We ran MACE-MPA-0+D3(BJ) (machine-learned potential) on Sr₂ZrPbO₆ (space group #12) and found that its cell volume per atom is 14.5 Å³/atom. When Mn₂CdGa (space group #123) is calculated with DFT (PBEsol), the cell volume per atom is 14.5 Å³/atom. We ran EAM (force field) on Ti (space group #191) and found that its cell volume per atom is 18.1 Å³/atom. In experiments on Ti (P63/mmc), the volume is 17.66 Å³/atom (diffraction). When K₃TeF (space group #221) is calculated with SCAN, the cell volume per atom is 28.6 Å³/atom. We ran DFT (PBEsol) on Hf4WN4 (space group I4/m) (+3.6% biaxial strain in the (100) plane) and found that its cell volume per atom is 12.6 Å³/atom. When Sn₂HgBi₂ (space group #139) is calculated with optB86b-vdW, the cell volume per atom is 34.6 Å³/atom. We ran DFT (PBEsol) on CrMg2AuN (space group P4/mmm) (remark: not the ground state) and found that its cell volume per atom is 14.0 Å³/atom. We ran DFT-LDA on SrTiF₆ (space group #166) and found that its cell volume per atom is 11.9 Å³/atom. We ran HSE06 hybrid DFT on HfZr₇C₄As (space group #160) and found that its cell volume per atom is 17.5 Å³/atom. When CdTe (space group #166) is calculated with HSE06+D3, the cell volume per atom is 32.9 Å³/atom. When CdTe (F-43m) is measured, the volume is 34.01 Å³/atom (diffraction). When GeSc4Se7 (space group P-3m1) (+1.5% uniaxial strain along [11-20]) is calculated with r2SCAN+rVV10, the cell volume per atom is 24.1 Å³/atom. When Cr2AlN (space group P63/mmc) is calculated with PET-OMat-S (machine-learned potential), the cell volume per atom is 11.0 Å³/atom. We ran HISS on ZrPdSi (space group #62) and found that its cell volume per atom is 16.2 Å³/atom. When Fe₆Co (space group #166) is calculated with MACE-MPA-0 (machine-learned potential), the cell volume per atom is 11.8 Å³/atom. We ran PET-OMat-S (machine-learned potential) on BaAg₂Pd (space group #63) and found that its cell volume per atom is 25.7 Å³/atom. We ran HSE06 hybrid DFT on Pd5Ni7 (space group Cmmm) (remark: doubtful: the cell isn't fully relaxed) and found that its cell volume per atom is 13.3 Å³/atom.